First-principles data

At the HISS level, Si<sub>5</sub>C<sub>3</sub>Ge<sub>2</sub> [I-4m2] (biaxially strained by +0.8% in the (001) plane) shows an average DOS within approximately ±0.2 eV of the Fermi level of 0.063 states/eV per atom and a mean in-plane stress (negative in compression) of 2.533 GPa.

At the SevenNet-l3i5 (machine-learned potential) level, PtCoF<sub>6</sub> [R-3] (biaxially strained by -0.8% in the (10-10) plane) shows an atomic volume of 13 Å^3/atom. Experiment gives unstrained PtCoF6 (R-3) a volume of 12.46 Å³/atom (diffraction).

According to PET-MAD-S 1.6 (machine-learned potential), MgAs<sub>2</sub> [I4<sub>1</sub>22] (pressure: 2 GPa) has an average lattice thermal conductivity at room temperature of 5.801 W/mK, a κ<sub>lat</sub> ⊥ c at room temperature of 5.018 W/mK, a c-axis component of the lattice thermal conductivity tensor at room temperature of 7.367 W/mK and a mean κ<sub>lat</sub> of the monoisotopic crystal at room temperature of 5.842 W/mK.

At the DFT-PBEsol level, MgCd2Se3 [P-3m1] shows an atomic volume of 22 Å^3/atom.

According to DFT-PBEsol, Ag<sub>5</sub>LaF<sub>8</sub> [I-4m2] (remark: without LO-TO splitting) has a top zone-centre optical mode of 419 cm-1.

At the DFT-PBEsol level, Ag<sub>5</sub>Zr [P4/mmm] shows a heat of formation of 0.0 eV/atom.

At the DFT (LDA) level, ZnNa<sub>2</sub>SiTe<sub>4</sub> [I-4] shows a heat of formation of -0.5 eV/atom.

At the DFT-HSE06 level, Rb<sub>3</sub>CsSe<sub>2</sub> [P-4m2] shows a heat of formation of -1.2 eV/atom.

According to DFT (LDA), SF<sub>6</sub> [Im-3m] (pressure: 8 GPa) has a calculated band gap of 6.3 eV.

At the optPBE-vdW level, Bi2STeCl2 [P3m1] shows an atomic volume of 32 Å^3/atom.

At the DFT-PBEsol level, Bi<sub>3</sub>CaSr [C2/c] shows a crystallographic density D<sub>x</sub> of 7.612 g cm⁻³, a mean nearest-neighbour distance of 3.296 Å, a lattice parameter a of 9.110 Å, a cell length b of 9.270 Å, a unit-cell parameter c of 8.958 Å and a lattice angle β of the conventional cell of 119.5 deg.

According to DFT-r2SCAN, Sb<sub>2</sub>B<sub>3</sub>P<sub>4</sub>As [R3m] has an atomic volume of 18 Å^3/atom.

At the DFT-PBEsol level, Li<sub>2</sub>GeSe<sub>3</sub> [Imm2] (biaxially strained by +2% in the (001) plane) shows a total energy per atom referenced to zero strain of 2.343 meV/atom and a mean in-plane stress (negative in compression) of 0.795 GPa.

At the DFT-PBEsol level, Ta<sub>2</sub>SrBa<sub>3</sub>Se<sub>9</sub> [P-3m1] (remark: doubtful: the gap is so narrow that the bands may be crossed or inverted) shows a calculated smallest valence-to-conduction band gap at the same k-point of 0.140 eV.

At the HSEsol level, Mg2ScTaO6 [R3] shows a calculated smallest valence-to-conduction band gap at the same k-point of 6.133 eV.

At the SCAN level, Hf<sub>2</sub>Si [I4/mcm] (biaxially strained by -1.2% in the (001) plane) shows a calculated band gap of 0.0 eV.